First-principles data

compound & symmetry & experiment & method & result \\
\hline
ThZrN₂S & #156 & - & r2SCAN meta-GGA & total magnetic moment per atom 0.00 Bohr magnetons per atom \\
SmAgTiO₄ & #113 & - & r2SCAN meta-GGA & heat of formation -2.81 eV atom⁻¹ \\
CaNb₂O₆ & #147 & CaNb2O6 (Pbcn): volume = 12.41 Å³/atom (diffraction) & r2SCAN meta-GGA & volume 13.3 Å³ per atom \\
Li₂CdGeSe₄ & #31 & Li2CdGeSe4 (Pna21): band gap = 2.5 eV (powder, diffuse reflectance) & HSE06 hybrid DFT & theoretical smallest direct band-gap energy E_g,dir 2.48 eV \\
SrSiN2 & I-42d & SrSiN2 (P21/c): optical gap = 4.2 eV (roughly, at an unstated temperature) & HSE06 hybrid DFT & theoretical bandgap 4.66 eV \\
CsAsO₂ & #15 & - & r²SCAN+rVV10 & heat of formation -1.61 eV atom⁻¹ \\
Li4ZnP2 & R3m & - & HSE06 hybrid DFT & theoretical bandgap 1.95 eV \\
NaAlS₂ & #166 & - & HSE06 hybrid DFT & total magnetic moment per atom 0.00 Bohr magnetons per atom \\
LiBiSe2 & Fd-3m & - & r2SCAN meta-GGA & total magnetic moment per atom 0.00 Bohr magnetons per atom \\
LiScRuGe & #216 & - & r2SCAN meta-GGA & total magnetic moment per atom 0.00 Bohr magnetons per atom \\
Tl₂AsF₅ & #42 & - & HSE06 hybrid DFT & theoretical smallest direct band-gap energy E_g,dir 4.62 eV \\
Rb₂O & #136 & - & rev-vdW-DF2 & theoretical bandgap 0.00 eV \\
ThPd5 & C2/m & - & r2SCAN meta-GGA & theoretical density 12.20 g/cc; decomposition energy ΔE_d (compound minus competing phases) 47 meV per atom; atomisation energy per atom 5.06 eV atom⁻¹; Fermi-level density of states 0.37 per eV per atom \\
BaCaNI & #166 & - & r²SCAN+rVV10 & volume 26.5 Å³ per atom \\
SiB₃N₃H₄ & #31 & - & r²SCAN+rVV10 & theoretical density 1.44 g/cc; decomposition energy ΔE_d (compound minus competing phases) 13 meV per atom; atomisation energy per atom 5.07 eV atom⁻¹ \\
La₂SnS & #194 & - & r²SCAN+rVV10 & heat of formation -1.52 eV atom⁻¹ \\